Computed values

At the LDA level, Zr2Ti3N5 in C2/m (+1.5% biaxial strain in the (001) plane) shows a volume of 10 Å³/atom.
At the PBEsol level, orthorhombic CrAg2O4 in #63 shows a volume of 13 Å³/atom. Experimentally, CrAg2O4 (Pnma) has a volume of 13.99 Å³/atom (diffraction).
According to PBEsol, hexagonal Co6HfGe6 in #191 (-1% uniaxial deformation along [11-20]) has a volume of 13 Å³/atom.
According to PET-OMat-S (machine-learned potential), LiAu in I41/amd has a volume of 16 Å³/atom.
According to PBE, trigonal CrNbCN in #156 has a volume of 10 Å³/atom.
At the PBEsol level, tetragonal Cu2SrSb2 in #129 (under biaxial strain of +1% in the (001) plane) shows a volume of 22 Å³/atom.
At the EAM (force field) level, FeCo5 in P-3m1 shows a volume of 11 Å³/atom.
According to PET-OMat-S (machine-learned potential), rhombohedral Mo3C2P in #155 has a volume of 12 Å³/atom.
According to LDA, tetragonal CoAuLa2Sb4 in #115 (under biaxial strain of +0.75% in the (001) plane) has a volume of 24 Å³/atom.
At the GFN1-xTB (tight binding) level, orthorhombic In4P3Sb in #38 (+1.2% uniaxial deformation along [010]) shows a volume of 28 Å³/atom.
At the PBEsol level, cubic NiTi3Si8 in #221 shows a volume of 16 Å³/atom.
At the LAK level, cubic BiTe in #225 shows a volume of 36 Å³/atom. When it is measured, the volume is 33.85 Å³/atom (diffraction).
At the PBEsol level, NbVSiGe in Pmm2 (at 10 GPa) shows a volume of 14 Å³/atom.
At the PBEsol level, Ta3Nb5N8 in Pm (at 4 GPa) shows a volume of 10 Å³/atom.
According to PET-OMat-S+D3(BJ) (machine-learned potential), trigonal SnHfS4 in #156 (under biaxial strain of -2% in the (0001) plane) has a volume of 22 Å³/atom.
At the GFN1-xTB (tight binding) level, trigonal Cu5AuI6 in #156 (under biaxial strain of +2% in the (11-20) plane) shows a volume of 31 Å³/atom.
At the PBEsol level, cubic NiCoRuTa in #216 shows a volume of 13 Å³/atom.
According to PBEsol, orthorhombic Mo2W2Nb3 in #42 has a volume of 16 Å³/atom.
At the PBE level, tetragonal TiLaO2S in #123 (under an applied pressure of 4 GPa) shows a volume of 15 Å³/atom.
According to PBEsol, Ti3VNi2Al6 in P2/m has a volume of 14 Å³/atom.
According to PET-OMat-S (machine-learned potential), trigonal AlTaHfC in #164 has a volume of 16 Å³/atom.
At the GFN1-xTB (tight binding) level, Ge2Si3 in Imm2 shows a volume of 23 Å³/atom.
According to PBEsol, ErHf in P-6m2 has a volume of 24 Å³/atom.
At the r2SCAN+rVV10 level, WGeO4 in P2/c shows a volume of 13 Å³/atom.
At the PET-OMat-S (machine-learned potential) level, Mg7CdO8 in P2/m shows a volume of 10 Å³/atom.
At the PBEsol level, Mo3Si3C5 in Cm shows a volume of 10 Å³/atom.
At the PET-OMat-S (machine-learned potential) level, Ge3Sn3C2 in R3m shows a volume of 20 Å³/atom.
According to MACE-MPA-0 (machine-learned potential), tetragonal SnGaAg in #107 (under biaxial strain of +2% in the (001) plane) has a volume of 22 Å³/atom.
According to LDA, zinc-blende HfC (under an applied pressure of 8 GPa) has a volume of 15 Å³/atom.
At the PET-OMat-S (machine-learned potential) level, orthorhombic WSnO5 in #31 (under biaxial strain of -3% in the (010) plane) shows a volume of 14 Å³/atom.
According to LDA, YFeO3 in P63/mmc (+3% biaxial strain in the (0001) plane) (remark: not the ground state; doubtful) has a volume of 12 Å³/atom. As measured, unstrained YFeO3 (Pnma) has a volume of 11.19 Å³/atom (diffraction).
According to PBE, AlSbO4 in P3121 (at 6 GPa) has a volume of 13 Å³/atom.